1. příbramite (copper antimony diselenide), (010) in-plane biaxial strain of +2.4%: DFT-PBEsol calculated direct gap Eg,dir 0.558 eV
2. LiHf₂ in I4/mmm, at the lattice parameters of Hf₂Ag: DFT-PBEsol average nearest-neighbour interatomic distance 2.979 Å, mean bond length between the Li site and its 12 nearest neighbours 3.053 Å
3. TiS₂ (titanium disulfide), two-dimensional crystal: DFT (LDA) minimum optical phonon frequency ω_min at the Γ point (imaginary modes negative) 167.8 cm⁻¹
4. Al₃ScN₄ in Pm3̄m, +3% strain applied along the [110] axis: DFT-PBE atomic volume 9.6 Å³/atom
5. SnPbSi2O8 in Pm: TPSS (remark: doubtful: it includes the strain energy of another functional's geometry) E_form -1.83 eV/atom
6. TiSnBa₂O₆ in Fm3̄m: rigid-ion Morse (force field) (remark: doubtful) energy per atom referenced to the Amm2 structure -6.86 meV atom⁻¹
7. NbAu₃Se₄ in P4̄3m: DFT-PBEsol atomic volume 27.7 Å³/atom
8. Zn2TeS in P-4m2: DFT-PBE (remark: without LO-TO splitting) highest phonon wavenumber at q = 0 (without LO–TO splitting) 248 cm⁻¹
9. ReSSe in P3̄m1: r²SCAN+D3(BJ) atomic volume 18.7 Å³/atom
10. TiSrO₂ in R3m: DFT-r2SCAN ρ_calc 4.218 g cm⁻³, average nearest-neighbour interatomic distance 2.045 Å, lattice constant a 3.536 Å, lattice parameter c 18.27 Å, mean bond length between the Ti site and its 4 nearest neighbours 2.003 Å
11. BaK₂GeO₄ in C2, at the lattice parameters of K₂PbGeO₄: DFT-PBEsol (remark: without LO-TO splitting) highest phonon wavenumber at q = 0 (without LO–TO splitting) 701 cm⁻¹
12. PtVTe₄ in P2/m, external pressure of 4 GPa: DFT-PBEsol atomic volume 23.2 Å³/atom
13. Ga₂Zn in Fm3̄m: DFT-PBEsol E_form 0.03 eV/atom
14. ZnHgSeTe in R3m: DFT-PBE lattice constant a 4.374 Å, lattice parameter c 21.73 Å, ρ_calc 6.540 g cm⁻³, average nearest-neighbour interatomic distance 2.643 Å
15. Ti₂SiGe in Pmmm, +3% (001) biaxial strain, out-of-plane dimension fixed: DFT-PBE average nearest-neighbour interatomic distance 2.713 Å, min. Si–1NN distance 2.713 Å, maximum first-shell Si–neighbour separation r_max 2.962 Å
16. ZnReS4 in P2/m, at 6 GPa: DFT-PBEsol lattice constant a 4.632 Å, b 3.603 Å, lattice parameter c 5.682 Å, ρ_calc 6.652 g cm⁻³, average nearest-neighbour interatomic distance 2.248 Å, min. Re–1NN distance 2.305 Å
17. TaScBa₂O₆ in P4/mmm: DFT-r2SCAN E_form -3.44 eV/atom
18. Ga₃Co in P4₂/mnm, -1% strain applied along the [100] axis: PW91 electronic DOS in a window of about ±0.4 eV centered on the Fermi energy 0.396 states/eV per atom
19. SnRbCsF₆ in P3m1: GW (G0W0@PBE) calculated direct gap Eg,dir 9.322 eV
20. AlInO₃ in R32: DFT (LDA) static dielectric constant 12.4
21. Nb₃ZrC₂N₂ in P3̄m1, ordered, space group P3̄m1, 25% unlike pairs: DFT-PBEsol electronic DOS in a window of about ±0.4 eV centered on the Fermi energy 0.355 states/eV per atom, E − E(P3m1 ordering) -0.549 meV atom⁻¹
22. NiRu₄Si₁₀ in I4/m: DFT-PBEsol ρ_calc 5.931 g cm⁻³, average nearest-neighbour interatomic distance 2.355 Å, lattice constant a 8.082 Å, lattice parameter c 6.377 Å, mean bond length between the Ru site and its 8 nearest neighbours 2.479 Å
23. Al₂AsSb in P3m1: DFT-PBEsol Hill shear modulus 31.92 GPa, Young's modulus E in the Hill approximation 81.48 GPa, c11 107.0 GPa, c12 41.23 GPa, c13 30.98 GPa
24. Mg2TiGeO6 in R3: BLYP hole effective mass mh* harmonically averaged over directions 1.661 m_e
25. NiIrCl6 in C2, -3% uniaxial strain along [100]: DFT (LDA) magnetic moment per atom 0.13 μ_B/atom
26. Sr3HfZr2O9 in P4/mmm: DFT-r2SCAN (remark: doubtful) hole effective mass mh* harmonically averaged over directions 1.267 m_e
27. PbHfSr₂O₆ in P4/m: DFT-PBEsol atomic volume 14.1 Å³/atom
28. Ge2SSe, sheet, -1% biaxial strain in its plane: HSE06@PBE EA 3.09 eV
29. In (indium) in Pm3̄m, external pressure of 1 GPa: DFT-PBE lattice constant a 3.057 Å, ρ_calc 6.671 g cm⁻³, average nearest-neighbour interatomic distance 3.057 Å, d_min(In–any atom) 3.057 Å [experiment: In (face-centered tetragonal, I4/mmm) at ambient pressure: density 7280 kg/m³ (293 K)]
30. SiSe₂ (silicon diselenide) in Ibam, (100) in-plane biaxial strain of +1.5%: DFT (LDA) atomic volume 26.9 Å³/atom [experiment: unstrained SiSe2 (Ibam): volume 28.25 Å³/atom (diffraction)]
31. MnCl2 in C2/m: LDA (VWN)+U magnetic moment per atom 0.00 μ_B/atom
32. cubic cesium antimonide in Fm3̄m, +1.2% strain applied along the [110] axis: RPBE me* 0.21 m_e